Cd2WMoO8 (P2), +2.4% uniaxial strain along [001], other dimensions held
functional: hybrid DFT (HSE06)
calculated band gap: 3.83 eV

SiO2 (P1)
functional: DFT (r2SCAN)
calculated band gap: 6.53 eV
experiment: SiO2 (amorphous, fused silica): band gap = 8.9 eV

LaSn3 (Pm-3m, no. 221), on the lattice of LaPb3
functional: rev-vdW-DF2
calculated band gap: 0.00 eV
experiment: unstrained LaSn3 (Pm-3m): band gap = 0 eV (a metal, no gap)

Si3N4 (P63/m, no. 176), at 20 GPa, started as P63/m
functional: PBEsol+D3(BJ)
calculated band gap: 4.42 eV
experiment: Si3N4 (amorphous) at ambient pressure: band gap = 5.0 eV (298 K)

HfTiGe2 (P21/m, no. 11)
functional: SCAN
calculated band gap: 0.00 eV

CdZnTe2 (Cm, no. 8), -3% biaxial strain in the (001) plane
functional: GLLB-SC
calculated band gap: 1.50 eV

Ta (Im-3m, no. 229), at 20 GPa
functional: DFT (LDA)
calculated band gap: 0.00 eV
experiment: Ta (Im-3m) at ambient pressure: band gap = 0 eV (a metal, no gap)

ZrTiO4 (I41/amd, no. 141)
functional: DFT (PBE)
calculated band gap: 3.36 eV
experiment: ZrTiO4 (alloy, Pbcn): band gap = 3.65 eV (diffuse reflectance at room temperature)